{"compound": "ilmenite-type O3SnZn", "system": "(0001)-oriented surface, 18.7 Å thick film", "method": "HSE06@PBE", "calculated VBM–CBM gap [eV]": 3.5, "measured": "bulk O3SnZn (R-3): optical gap = 3.7 eV (at an unstated temperature, by optical absorption)"}
{"compound": "tetragonal Al4CoIr2Ni", "space_group": "P4/mmm, #123", "system": "Au incorporated on the Ni sublattice, 1-in-4 replacement", "method": "r²SCAN+rVV10", "average DOS within approximately ±0.4 eV of the Fermi level [states/eV per atom]": 0.298, "spin polarisation in the vicinity of the Fermi level [%]": 21.44, "net spin magnetic moment per cell [μ_B]": 3.531, "largest on-site spin moment [μ_B]": 1.141}
{"compound": "Cu3Nb2O8", "space_group": "P-1", "system": "V substituting for Nb, 1 in 4", "method": "r2SCAN", "remark": "not the ground state", "average DOS within approximately ±0.4 eV of the Fermi level [states/eV per atom]": 0.063, "spin polarisation in the vicinity of the Fermi level [%]": -33.33, "net spin magnetic moment per cell [μ_B]": 6, "largest on-site spin moment [μ_B]": 0.678}
{"compound": "hexagonal Au2GaMg", "space_group": "P6_3/mmc, #194", "system": "Al incorporated on the Ga sublattice, 1-in-8 replacement", "method": "vdW-DF2", "remark": "doubtful: it includes the strain energy of another functional's geometry", "substitution energy [eV]": -0.7}
{"compound": "hexagonal CaNiSi2", "space_group": "P6_3/mmc, #194", "method": "PBEsol", "formation energy from the elements [eV atom⁻¹]": -0.6}
{"compound": "rhombohedral Cl6IrLi2", "space_group": "R-3, #148", "system": "nanosheet, 2-layer stack", "method": "rMS-RPBEl", "work function φ [eV]": 6.8}
{"compound": "tetragonal MgSe3Zn2", "space_group": "I-4m2, #119", "method": "PET-OMat-S (machine-learned potential)", "formation energy from the elements [eV atom⁻¹]": -0.9}
{"compound": "TaW4N5", "space_group": "P-6m2", "system": "neutral Ta vacancy, 40-atom cell", "method": "PBEsol", "average DOS within approximately ±0.4 eV of the Fermi level [states/eV per atom]": 0.429}